Calculated properties

- Na4HgP2 (R-3m): DFT-LDA CBM effective mass 0.21 m₀
- rutile SnO2 (P42/mnm), +1.5% uniaxial strain along [001]: DFT-LDA (remark: without LO-TO splitting) highest-frequency Γ mode without LO–TO splitting 746 cm^-1; vs experiment: unstrained SnO2 (rutile, P42/mnm): highest zone-centre phonon 777 cm⁻¹ (single crystal, B2g mode)
- AsGa5P4 (Cm): GGA-PBEsol hole effective mass (harmonic mean over directions) 0.210 m₀
- NbReSTe3 (P3m1): vdW-DF-cx enthalpy of formation -0.2 eV per atom
- AgCa2Sn (Amm2): PBE+D3(BJ) (remark: doubtful: the k-mesh, or the interpolation on it, may be too coarse) DOS within ~0.2 eV of E_F 0.547 states/eV per atom, ⟨v_F⟩ 4.187 10⁵ m/s
- TiGeC2 (P63mc), -0.8% biaxial strain in the (0001) plane: GW (G0W0@PBE) (remark: doubtful: the step to a band edge, which was taken from another method's bands, may not hold here) calculated bandgap 1.6 eV
- hexagonal diamond (C): DFT-LDA bulk modulus 464 GPa; vs experiment: C (diamond, Fd-3m): bulk modulus 442 GPa
- Ta2CoAl (Pmmm): GGA-PBEsol crystallographic density D_x 12.46 g/cc, average nearest-neighbor distance 2.703 angstrom, cell parameter a 2.804 angstrom, unit-cell edge length b 3.851 angstrom, lattice parameter c 5.526 angstrom, average nearest-neighbor distance at the 12-coordinate Co site 2.747 angstrom
- AlB7N8 (Imm2): PBE+D3(BJ) mean atomic volume 9 Å3/atom
- MgGeN2 (R3m): HSE06 hybrid DFT calculated minimum direct band gap 1.276 eV; vs experiment: MgGeN2 (Pna21): band gap 4.28 eV (film, optical transmittance)
- GeN8Si4Sn (Pm): HSE06@PBE calculated bandgap 4.2 eV
- NW (P63mc): GGA-PBEsol crystallographic density D_x 16.46 g/cc, average nearest-neighbor distance 2.155 angstrom, cell parameter a 5.667 angstrom, lattice parameter c 5.742 angstrom, average nearest-neighbor distance at the 6-coordinate W site 2.178 angstrom; vs experiment: NW (phase not stated): density 15940 kg/m³